Computed values

Task: estimate the HSE06 result for Cu$_2$ZnGeO$_4$ (P2/m, No. 10).
Answer: calculated minimum direct band gap 2.28 eV

Task: estimate the HSE06 result for Sr$_2$CaWO$_6$ (P2$_1$/c, No. 14).
Answer: calculated minimum direct band gap 4.75 eV, calculated band-gap energy (incl. SOC) 4.66 eV, volumetric mass density 5.94 g/cm³ and energy above the lowest-energy combination of other phases -36 meV atom⁻¹
Experiment gives it an optical gap of 3.6 eV (at room temperature, from the onset of optical absorption) and a band gap of 3.51 eV (double perovskite, powder, optical gap quoted from earlier work).

Task: estimate the HSE06 result for Li2TiSe3 (C2/m).
Answer: calculated minimum direct band gap 1.28 eV

Task: estimate the HSE06 result for Dy6UO12 (P21/c) (remark: 4f levels left out).
Answer: calculated minimum direct band gap 3.38 eV

Q: What does HSE06 give for HgZrHSCl (P3m1, No. 156)?
A: The calculated minimum direct band gap is 1.91 eV.

Q: What does HSE06 give for benitoite-type BaZrSi$_3$O$_9$?
A: The calculated minimum direct band gap is 6.58 eV.

Task: estimate the HSE06 result for MgBr$_2$·6H$_2$O (C2/m, No. 12).
Answer: calculated minimum direct band gap 5.64 eV

Q: What does HSE06 give for Ge$_2$Si$_3$As (R$\bar{3}$m, No. 166)?
A: The calculated minimum direct band gap is 1.05 eV.